trigonal SrAlSiH (space group P3m1, #156), (0001) biaxial strain, ε = -1.5%
functional: r²SCAN
atomic volume: 18.7 Å³/atom

greenockite (cadmium sulfide)
functional: PET-OMAD-S (machine-learned potential)
compression modulus: 60 GPa
experiment: bulk modulus 62 GPa

β-lithium antimonide, under uniaxial strain of -0.75% in the [111] direction
functional: PBEsol+D3(BJ)
atomic volume: 15.8 Å³/atom
experiment: unstrained Li3Sb (Fm-3m): volume 17.64 Å³/atom (diffraction)

famatinite-type In0.25Ga0.75N
functional: GGA-PBEsol
average electron effective mass: 0.11 m₀